According to r²SCAN+U, Tl3Mo4O12 (R-3) has a density of 5.67 g/cm³ and an energy above competing phases of 16 meV/atom.
According to r²SCAN, Nb$_{4}$HfSi$_{2}$Sb (No. 12) has a shear modulus of 94 GPa and a Young's modulus of 239 GPa.
According to r²SCAN+rVV10, the NaRb$_{2}$(0001) surface (No. 194) has a surface energy of 0.1 J/m2.
Experimentally, In2CaS4 (Fd-3m) has a volume of 22.33 Å³/atom (diffraction). At the r²SCAN+rVV10 level, In$_{2}$CaS$_{4}$ (No. 82) shows a volume of 25 Å³/atom.
According to r²SCAN+D4, the Sc$_{4}$Se$_{3}$SCl$_{4}$(010) surface (No. 13) has a surface energy of 0.1 J/m2.
At the r²SCAN+rVV10 level, ScBiO$_{4}$ (No. 65) shows a formation energy of -2.2 eV/atom.
At the r²SCAN+rVV10 level, the ZnCdLiTe$_{3}$(10$\bar{1}$0) surface (No. 164) shows a surface energy of 0.3 J/m2.
According to r²SCAN+rVV10, Th$_{2}$CsAs$_{2}$P (No. 164) has a formation energy of -1.3 eV/atom.
At the r²SCAN+U+rVV10 level, the ordered W$_{0.5}$Mo$_{0.5}$O$_{3}$(001) surface (No. 2) shows an ionization energy of 8.2 eV.
At the r²SCAN level, Pd$_{3}$La$_{3}$O$_{11}$ (No. 201) shows a net magnetic moment of 0.1 μB/atom.
At the r²SCAN+U level, AuCo$_{7}$As$_{16}$O$_{48}$ (No. 1) shows a largest atomic moment of 2.67 μB, a magnetisation of 0.06 T and a lead of parallel spins over the best other order of -6 meV per magnetic atom.
According to r²SCAN+rVV10, PtBa (No. 194) has a formation energy of -0.9 eV/atom.
At the r²SCAN level, the NiFe$_{2}$Mn(111) surface (No. 123) shows a work function of 4.6 eV.
According to r²SCAN, the AgLa$_{6}$Sb$_{5}$(010) surface (No. 63) has a work function of 3.8 eV.
At the r²SCAN+rVV10 level, Zn$_{4}$Ni$_{3}$Ta$_{3}$Cs$_{6}$As$_{10}$ (No. 115) shows a net magnetic moment of 0.0 μB/atom.
According to r²SCAN, VTi$_{4}$Th$_{2}$Ca$_{2}$RbO$_{16}$ (No. 15) has a volume of 13 Å³/atom.
According to r²SCAN, Ba2Sr3BiCuTi5O18 (P3) has a volume of 12 Å³/atom.
According to HSE, NaH$_{2}$PO$_{4}$ (No. 14) has a computed least direct gap of 7.34 eV.
According to r²SCAN, the (331) surface of Os2TaSi (Fm-3m) has a surface energy of 1.4 J/m2.
At the r²SCAN+rVV10 level, NiRaC$_{2}$ (No. 129) shows a formation energy of 0.0 eV/atom.
At the the study of adsorption in HSE06 (starting from r²SCAN's structures) level, the Al$_{3}$NiSi$_{2}$O$_{10}$(001) surface (No. 29) (remark: on one of two sides that nearly tie) shows an adsorption energy of H by HSE06 of -2.03 eV.
According to r²SCAN, MnRuGa2 (Fm-3m) has a computed band gap of 0.0 eV.
At the r²SCAN level, the D022 Pd$_{3}$Nb(114) surface shows a work function of 4.5 eV.
According to r²SCAN, CuLaOI$_{2}$ (No. 11) has a shear modulus of 13 GPa and a Young's modulus of 31 GPa.